| compound | space group | system | functional | volume [Å³ per atom] | measured |
|---|---|---|---|---|---|
| MgO4Ti2 | Cmcm, No. 63 | ε_biax = +1.5% in the (001) plane | PBEsol | 9.8 | - |
| Mn3Pt7 | C2/m, No. 12 | spin-unpolarized | PBEsol | 13.7 | - |
| BaSrP2O6 | Cm | - | r²SCAN | 15.6 | - |
| thiourea phase I (CH4N2S) | - | - | PET-OMat-S+D3(BJ) (machine-learned potential) | 10.5 | - |
| IrLa4O7 | C2/m, No. 12 | - | MACE-MPA-0 (machine-learned potential) | 15.7 | - |
| AgBaO4P | I-4, No. 82 | - | r²SCAN | 18.7 | - |
| Ge6Si3C | R3m | - | r²SCAN | 19.8 | - |
| Al2Bi3O9Ti | P-3m1, No. 164 | - | PBEsol | 11.1 | - |
| AlC2GeMo4 | P-6m2, No. 187 | - | PET-OMat-S (machine-learned potential) | 13.4 | - |
| Li3LaAs2 | P-3m1 | - | r²SCAN | 19.2 | - |
| FNa3S | Pm-3m, No. 221 | - | SevenNet-l3i5 (machine-learned potential) | 17.1 | - |
| LuScCu2O2Se2 | P4mm | - | r²SCAN | 15.3 | - |
| ScBr2I | C2/m | - | r²SCAN+D3(BJ) | 33.3 | - |
| CGe5HfSi5 | P3m1, No. 156 | - | PET-OMat-S (machine-learned potential) | 20.5 | - |
| CrMnO8Sb2 | Cmmm, No. 65 | - | r²SCAN | 11.0 | - |
| CuNi2Zr3 | P4/mmm, No. 123 | - | PBEsol | 16.2 | - |
| Cu2Rh7Sr3 | R-3m, No. 166 | at 2.5 gigapascals | HSE06 | 17.4 | - |
| Co2Ga2Ge | P-3m1, No. 164 | - | PET-OMat-S (machine-learned potential) | 13.8 | - |
| Co2Cr3Fe2 | Cm, No. 8 | - | PET-OMat-S (machine-learned potential) | 11.3 | - |
| Mo14NbTi | Cmmm, No. 65 | +3% uniaxial deformation along [001] | PBEsol | 15.6 | - |
| AgF6S16Sb | C2/c, No. 15 | at 1 gigapascals | rVV10 | 20.5 | AgF6S16Sb (C2/c) at ambient pressure: volume = 21.92 Å³/atom (diffraction) |
| Au3Ca2Ga | R-3m, No. 166 | - | BEEF-vdW | 22.1 | - |
| Cd2F5K | Immm, No. 71 | - | PET-MAD-S 1.6 (machine-learned potential) | 14.5 | - |
| AlFe2Hf | Fm-3m, No. 225 | +2% uniaxial deformation along [110] | SevenNet-0 (machine-learned potential) | 13.7 | - |